First-principles data

## Cu<sub>2</sub>GeSe<sub>3</sub> in Cmc2<sub>1</sub>
HSE06 results
heat of formation: -0.35 eV atom⁻¹
experiment: Cu2GeSe3 (Cc): formation enthalpy -170 kJ/mol (at 298 K, by electromotive force measurements)

## PbY<sub>2</sub>Te<sub>4</sub> in P-1, neutral hydrogen interstitial, 35-site supercell
PBEsol results
largest displacement of a host atom: 0.185 Å